We ran PBE on SnBaN3 in Pm-3m, No. 221 (under 6 GPa) and found that its lattice constant a is 4.223 Å, its density is 6.573 g/cm³, its mean distance to the nearest neighbour is 2.286 Å, its shortest distance from N to its first shell of neighbours is 2.111 Å, its longest distance from N to its first shell of neighbours is 2.111 Å and its change in volume is -4.932 %.

When Co4RuSi10 in R-3m, No. 166 (+3% uniaxial strain parallel to [0001]) is calculated with PBE, the lattice constant a is 3.748 Å, the lattice constant c is 49.60 Å, the density is 5.098 g/cm³, the mean distance to the nearest neighbour is 2.324 Å, the shortest distance from Ru to its first shell of neighbours is 2.468 Å and the longest distance from Ru to its first shell of neighbours is 2.612 Å.

We ran PBEsol on CdSnSb2 in R3m (+1.5% uniaxial strain along [1-100]) and found that its lattice constant a is 4.665 Å, its lattice constant c is 22.21 Å, its density is 5.718 g/cm³, its mean distance to the nearest neighbour is 2.785 Å, its shortest distance from Sb to its first shell of neighbours is 2.735 Å and its longest distance from Sb to its first shell of neighbours is 2.932 Å.

We ran PBEsol on SiGe in P3m1, No. 156 and found that its lattice constant a is 3.908 Å, its lattice constant c is 12.84 Å, its density is 3.941 g/cm³, its mean distance to the nearest neighbour is 2.386 Å and its shortest distance from Si to another atom is 2.365 Å.

When α-silicon nitride (biaxially strained by -0.5% in the (0001) plane) is calculated with PBEsol, the lattice constant a is 7.735 Å, the lattice constant c is 5.651 Å, the density is 3.182 g/cm³, the mean distance to the nearest neighbour is 1.729 Å, the shortest distance from Si to its first shell of neighbours is 1.724 Å and the longest distance from Si to its first shell of neighbours is 1.751 Å. In the lab, unstrained Si3N4 (α, P31c) shows a = 7.748 Å (X-ray diffraction) and a density of 3.2 g/cm³ (300 K).

We ran PBE on Ru3IrCo3 in P3m1 (-1% uniaxial strain along [0001]) and found that its lattice constant a is 2.678 Å, its lattice constant c is 28.73 Å, its density is 12.51 g/cm³, its mean distance to the nearest neighbour is 2.538 Å, its shortest distance from Ru to its first shell of neighbours is 2.526 Å and its longest distance from Ru to its first shell of neighbours is 2.678 Å.

We ran PBE on eta-Hf3N2 in R-3m (-1% uniaxial strain along [0001]) and found that its lattice constant a is 3.227 Å, its lattice constant c is 23.10 Å, its density is 13.48 g/cm³, its mean distance to the nearest neighbour is 2.268 Å, its shortest distance from N to its first shell of neighbours is 2.258 Å and its longest distance from N to its first shell of neighbours is 2.284 Å. In the lab, unstrained Hf3N2 (ε, R-3m) shows a = 3.206, c = 23.26 Å (X-ray powder diffraction).

When kyawthuite (bismuth antimonate) in C2/c, No. 15 (biaxially strained by +2% in the (001) plane) is calculated with PBEsol, the lattice constant a is 12.24 Å, the lattice constant b is 5.035 Å, the lattice constant c is 5.405 Å, the density is 8.223 g/cm³, the mean distance to the nearest neighbour is 2.030 Å and the shortest distance from Bi to its first shell of neighbours is 2.180 Å. Experimentally, BiSbO4 (C2/c) has b = 4.889 Å (powder XRD, on the paper's own axes).

We ran PBE on a sheet of Pt2VSe6 and found that its lattice constant a is 3.644 Å, its lattice constant b is 18.92 Å, its mean distance to the nearest neighbour is 2.527 Å and its height between the outermost atoms is 2.919 Å.

We ran PBEsol on zinc-blende SnGe and found that its lattice constant a is 6.109 Å, its density is 5.574 g/cm³ and its mean distance to the nearest neighbour is 2.645 Å.

When NiPdCoFe in Pmmm, No. 47 (+1.5% uniaxial strain parallel to [010]) is calculated with PBEsol, the lattice constant a is 3.538 Å, the lattice constant b is 3.641 Å, the lattice constant c is 3.680 Å, the density is 9.805 g/cm³, the mean distance to the nearest neighbour is 2.538 Å and the shortest distance from Pd to its first shell of neighbours is 2.538 Å.

We ran PBEsol on Si2GeO6 in C222, No. 21 (biaxially strained by +1.2% in the (100) plane) and found that its lattice constant a is 5.111 Å, its lattice constant b is 9.192 Å, its lattice constant c is 5.763 Å, its density is 2.757 g/cm³, its mean distance to the nearest neighbour is 1.643 Å and its shortest distance from O to its first shell of neighbours is 1.625 Å.